AM05 gives Ge3C (No. 115) a calculated electronic band gap of 0.0 eV.
DFT-r2SCAN predicts that ordered Sn0.25Si0.75 (No. 160) has an atomic volume of 23 Å3/atom.
DFT-PBEsol predicts that beryllium sulfate (BeSO4) (No. 82) (-2.4% biaxial strain parallel to (001)) has a calculated Eg (direct) of 7.305 eV.
RPBE+SOC predicts that kotulskite (palladium monotelluride) has a density of states within about 0.2 eV of the Fermi energy of 0.504 states/eV per atom and an average Fermi velocity of 5.507 10⁵ m/s.
DFT-PBEsol gives cubic potassium antimonide (No. 225) (remark: without LO-TO splitting) a top zone-centre optical mode of 119 cm^-1.
revPBE predicts that body-centered cubic niobium has a density of states within about 0.2 eV of the Fermi energy of 1.567 states/eV per atom, an average Fermi velocity of 5.434 10⁵ m/s, a Drude plasma energy ħω_p averaged over directions of 8.969 eV and a product of resistivity and electron mean free path, averaged over directions of 4.001 10⁻¹⁶ Ω m². In the lab, it shows a plasma energy of 7.91 eV (from infrared Drude fit, optical) and a product of resistivity and mean free path of 3.72 10⁻¹⁶ Ω m² (the material constant of Mayadas et al.).
vdW-DF2 gives Ir3Zr (No. 221) (in the TiIr3 lattice) a K0 of 318 GPa.
PET-OMAD-S (machine-learned potential) predicts that AuHf2 (No. 139) has an atomic volume of 20 Å3/atom. Experimentally, it has a volume of 20.19 Å³/atom (diffraction).
optB88-vdW predicts that tetragonal palladium(II) fluoride has an atomic volume of 14 Å3/atom. In experiments on it, the volume is 13.87 Å³/atom (diffraction).
DFT-PBEsol predicts that diamond cubic silicon (No. 227) has a calculated electronic band gap of 0.5 eV. Experiment gives it a band gap of 1.17 eV (diamond cubic, 0 K, literature experimental gap versus temperature).
TASK gives ZnK4As2 (No. 166) (at 1.5 gigapascals) a calculated electronic band gap of 2.8 eV.
DFT (LDA) predicts that Mg3La (No. 225) has a density of states within about 0.2 eV of the Fermi energy of 0.519 states/eV per atom and an average Fermi velocity of 5.378 10⁵ m/s.